Simulation summary

In the lab, BaPtP (P213) shows a band gap of 0 eV (a metal, no gap). GGA-PBEsol gives BaPtP (P-6m2, no. 187) a calculated E_gap of 0.00 eV.
HSE predicts that Au4O(SO4) (P-4) has a calculated E_gap of 3.20 eV.
HSE gives Mn3As2 (Ibam, no. 72) a calculated E_gap of 1.59 eV.
r²SCAN gives Be18NbWO22F3 (P1, no. 1) a calculated E_gap of 0.00 eV.